Simulation summary

When PdPtGe (Amm2) is calculated with GGA-PBEsol, the volume is 15.0 Å^3/atom.
We ran SevenNet-l3i5 (machine-learned potential) on InVC2 (P3m1) (P3m1 order with 20% unlike pairs) and found that its volume is 13.7 Å^3/atom.
We ran LDA on CuTi4AlSe8 (F-43m, No. 216) (remark: doubtful) and found that its volume is 20.2 Å^3/atom.
When Zn2As3I (C2/c, No. 15) (uniaxially strained by -1.5% along [010]) is calculated with GGA-PBE, the volume is 24.1 Å^3/atom.
When SrAl2NbO6 (P4/mmm, No. 123) is calculated with GGA-PBE, the volume is 10.1 Å^3/atom.
When GeSiO4 (P-6m2, No. 187) is calculated with r²SCAN, the volume is 18.7 Å^3/atom.
We ran LDA on indium monochloride (I4/mmm, No. 139) and found that its volume is 30.0 Å^3/atom. Experiment gives InCl (P213) a volume of 29.56 Å³/atom (diffraction).
When HfPtS4 (P2/m, No. 10) is calculated with PBE+D3(BJ), the volume is 19.7 Å^3/atom.
We ran PW91 on RhCu (P-6m2, No. 187) and found that its volume is 13.4 Å^3/atom.
We ran GGA-PBE on rutile (titanium(IV) oxide) and found that its volume is 10.7 Å^3/atom. As measured, it has a volume of 10.38 Å³/atom (diffraction).
We ran PBE+D3 on Zn3P2 (Pn-3m) and found that its volume is 18.0 Å^3/atom. In the lab, Zn3P2 (P42/nmc) shows a volume of 18.59 Å³/atom (diffraction).
When MnS (Cmc21) (-0.5% uniaxial strain along [001]) is calculated with SevenNet-0 (machine-learned potential) (remark: doubtful), the volume is 22.5 Å^3/atom. Measurements on unstrained MnS (F-43m) find a volume of 21.95 Å³/atom (diffraction).
When Au5Cl4Br (I4/mmm) is calculated with r²SCAN (remark: doubtful: it relaxed to a cell whose proportions differ from the given one's by over 8%), the volume is 25.7 Å^3/atom.
When InGa2Al3N6 (P31m) is calculated with GGA-PBE, the volume is 11.9 Å^3/atom.
We ran SevenNet-l3i5 (machine-learned potential) on Mg3CdF8 (C2/m, No. 12) and found that its volume is 12.4 Å^3/atom.
When VWO5 (I4mm, No. 107) (under an applied pressure of 6 GPa) is calculated with GGA-PBE, the volume is 16.2 Å^3/atom.
When SiGe (Pmm2, No. 25) is calculated with optB88-vdW, the volume is 22.1 Å^3/atom.
We ran PET-OMat-S (machine-learned potential) on Na3AuCl4 (I4/mmm, No. 139) and found that its volume is 22.7 Å^3/atom.
When alpha-quartz silicon(IV) oxide is calculated with BKS (force field), the volume is 12.7 Å^3/atom. Experiment gives SiO2 (P3221) a volume of 12.57 Å³/atom (diffraction).
When In2Ga3AlAs6 (Cm, No. 8) (+1% isotropic strain within the (001) plane) is calculated with GGA-PBEsol, the volume is 24.7 Å^3/atom.
When wurtzite aluminium arsenide is calculated with GGA-PBEsol, the volume is 22.8 Å^3/atom. Experiment gives AlAs (F-43m) a volume of 22.67 Å³/atom (diffraction).
We ran MACE-MPA-0 (machine-learned potential) on AgLiBi2O6 (R3) and found that its volume is 13.6 Å^3/atom.
We ran GGA-PBE on Al2AsBi (R3m, No. 160) and found that its volume is 28.2 Å^3/atom.
We ran GGA-PBEsol on Ga4Al2SbPAs4 (C2) (+2% biaxial strain in the (001) plane) and found that its volume is 23.7 Å^3/atom.
When β-niobium subnitride (P-31m, No. 162) is calculated with MACE-MPA-0 (machine-learned potential), the volume is 13.8 Å^3/atom.
When layered perovskite Sr2MoO4 (I4/mmm, No. 139) (under an applied pressure of 4 GPa) is calculated with GGA-PBEsol, the volume is 13.5 Å^3/atom.
We ran GGA-PBEsol on MgCd2ZnO4 (Cm) and found that its volume is 14.0 Å^3/atom.
We ran GGA-PBE on Tl2Ba2CuO6 (I4/mmm) (+1.5% biaxial strain in the (100) plane) and found that its volume is 16.9 Å^3/atom. As measured, unstrained Tl2Ba2CuO6 (Cmce) has a volume of 15.87 Å³/atom (diffraction).
When Mg3Zn (Pm-3m) is calculated with GGA-PBEsol, the volume is 19.7 Å^3/atom.
We ran SevenNet-0 (machine-learned potential) on Sr2ZrNbO6 (P4/mmm, No. 123) and found that its volume is 14.3 Å^3/atom.
We ran GGA-PBE on Al3Ga3As4Bi2 (Cm, No. 8) and found that its volume is 26.5 Å^3/atom.
When lead(II) zirconate (Amm2, No. 38) (uniaxially strained by -2.4% along [100]) is calculated with GGA-PBE, the volume is 14.8 Å^3/atom. Measurements on unstrained PbZrO3 (Amm2) find a volume of 14.36 Å³/atom (diffraction).